At the r2SCAN level, the Ru_Mn defect (site 2 of 2) in γ-manganese tetraphosphide (1 in 8) shows a lattice constant a of 5.111 Å, a lattice constant b of 10.55 Å, a lattice constant c of 10.95 Å, a mean distance from the doped site to its 6 nearest neighbours of 2.351 Å and a change in volume per atom of 1.630 %.

At the PBEsol level, fcc silver shows a density of states within about 0.4 eV of the Fermi level of 0.278 states/eV per atom.

According to r2SCAN, the Pd_Ni defect in hexagonal SrNi2Ge (P63/mmc, no. 194) (1 in 16) has a lattice constant a of 4.117 Å, a lattice constant c of 10.47 Å, a mean distance from the doped site to its 6 nearest neighbours of 2.539 Å and a change in volume per atom of 1.028 %.

At the MACE-MPA-0+D3(BJ) (machine-learned potential) level, MgPbBr4 (P2/m) shows a shear modulus (Hill average) of 9.01 GPa, a Young's modulus (Hill average) of 22.79 GPa and a Poisson's ratio (Hill average) of 0.265.

At the PBEsol level, a neutral N vacancy (site 2 of 3) in Al2B4N5As (R3) (48-atom cell) shows a net spin moment of the cell of 1 μB and a largest spin moment on one atom of 0.104 μB.

At the HSE06 level, the Sr_Ca defect in tetragonal CaYPd6 (P4/mmm, no. 123) (1 in 4) shows a density of states within about 0.4 eV of the Fermi level of 0.336 states/eV per atom.

According to LDA, In substituting for Pb (site 3 of 4) in MgPb7Se8 (P-1) (1 in 14) has a calculated gap between filled and empty levels of 0.000 eV.

According to MEAM (force field), orthorhombic MnFe2Co3 (Cmmm, no. 65) has a bulk modulus of 195 GPa.

According to PBEsol, the Au_Fe defect in cubic FeIr3 (Pm-3m, no. 221) (1 in 8) (remark: doubtful) has a density of states within about 0.4 eV of the Fermi level of 1.121 states/eV per atom, a spin polarisation near the Fermi level of 7.94 %, a net spin moment of the cell of 6.615 μB and a largest spin moment on one atom of 2.475 μB.

According to WC, tetragonal ScZn2Ga2(1 0 0) (I4/mmm, no. 139) (3.9 Å film) (remark: doubtful: it includes the strain energy of another functional's geometry) has a surface energy of 1.22 J/m².

At the HSE06 level, Co substituting for Fe in Ca2LaFeO6 (R-3) (1 in 4) (remark: not the ground state; doubtful) shows a calculated widest gap near the Fermi level of 1.966 eV.

According to PBEsol, orthorhombic Zr2CuGe4 (Cmcm, no. 63) has a lattice constant a of 3.773 Å, a lattice constant b of 33.08 Å, a lattice constant c of 3.764 Å, a density of 7.584 g/cm³, a mean distance to the nearest neighbour of 2.624 Å and a shortest distance between two atoms of 2.451 Å.

In the lab, BaO (Fm-3m) shows an ionisation energy of 5 eV (photoemission threshold). According to r2SCAN, B8 barium oxide(10-10) (9.7 Å film) has an ionization energy of 1.79 eV.

Experiment gives V2O5 (phase not stated) an optical gap of 2.2 eV (undoped). At the HSE06+D3(BJ) level, the K_V defect (9-fold site) in β-vanadium(V) oxide (P21/m, no. 11) (1 in 8) (remark: doubtful) shows a calculated widest gap near the Fermi level of 1.361 eV.

At the r2SCAN level, vanadium at the Sn position in tetragonal Zn2SnSe4 (I-4, no. 82) (1 in 5) shows a lattice constant a of 5.608 Å, a lattice constant c of 11.29 Å, a mean distance from the doped site to its 4 nearest neighbours of 2.355 Å and a change in volume per atom of -1.045 %.

According to r2SCAN, tetragonal HgTlCl(1 0 0) (P4/nmm, no. 129) (10.9 Å film) (remark: doubtful) has a distance between the film's outermost nuclei of 9.597 Å.

At the HSE06 level, the neutral Ga_Sc defect (site 1 of 2) in rhombohedral ScGaO3 (R3, no. 146) (40-atom cell) shows a calculated widest gap near the Fermi level of 5.603 eV and a calculated gap between filled and empty levels of 5.603 eV.

As measured, ZrSiO4 (I41/amd) has a volume of 10.94 Å³/atom (diffraction). At the SCAN level, ZrSiO4 (I41/amd) shows a volume of 10.9 Å³ per atom.

At the r2SCAN level, CsCl-type ScCo(1 1 0) (13.0 Å film) shows a magnetic moment of 0.20 μB per atom.

At the r2SCAN level, trigonal TiNb2Ru3(10-10) (P-3m1, no. 164) (7.6 Å film) shows a work function of 3.86 eV.

At the HSE06 level, monoclinic TiAgIn(1 0 0) (C2/m, no. 12) (21.4 Å film) shows a calculated band gap of 0.00 eV.

According to r2SCAN, monoclinic Y2HoCs3Se6 (C2/m, no. 12) has a magnetic moment of 0.33 μB per atom.

According to r2SCAN, the neutral V_In defect (site 2 of 2) in trigonal ScIn2N3 (P3m1, no. 156) (24-atom cell, from the pure elements) has a formation energy of 6.17 eV.

At the r2SCAN level, tetragonal IrPd2Zn5 (I4/mmm, no. 139) shows a lattice constant a of 3.903 Å and a lattice constant c of 14.51 Å.

According to PBEsol+DMFT, the I_S defect (site 1 of 3) in trigonal MoSTe (P3m1, no. 156) (1 in 12) has a largest lasting moment of a d shell in the paramagnet of 0.191 μB and a largest instantaneous moment of a d shell of 1.775 μB.

At the r2SCAN level, tetragonal Cu2InAlS4(1 0 0) (I-42m, no. 121) (13.5 Å film) shows an ionization energy of 4.86 eV.

At the r²SCAN+SOC level, the Sn_Ga defect in orthorhombic AuAg4Ga (Amm2, no. 38) (1 in 6) (remark: doubtful: it includes the strain energy of another functional's geometry) shows a substitution energy of 0.28 eV.

According to r2SCAN, a neutral F vacancy (site 3 of 3) in MgCoF5 (C2/c) (28-atom cell) (remark: not the ground state) has a net spin moment of the cell of 15 μB and a largest spin moment on one atom of 3.134 μB.

According to HSE06, a neutral O interstitial in BaEuFe2O5 (P4/mmm) (36-atom cell) (remark: not the ground state) has a net spin moment of the cell of 62.48 μB and a largest spin moment on one atom of 6.051 μB.

According to r²SCAN+SOC, the Pb_Mg defect (12-fold site) in tetragonal magnesium germanide (P4/nmm, no. 129) (1 in 16) has a density of states within about 0.4 eV of the Fermi level of 0.239 states/eV per atom.

According to PBEsol, cubic TiFe2Si (Fm-3m, no. 225) has a bulk modulus of 251 GPa.

At the MS-PBEl level, tetragonal Nb2WSi2(1 0 0) (P4/mbm, no. 127) (9.8 Å film) shows a calculated band gap of 0.00 eV.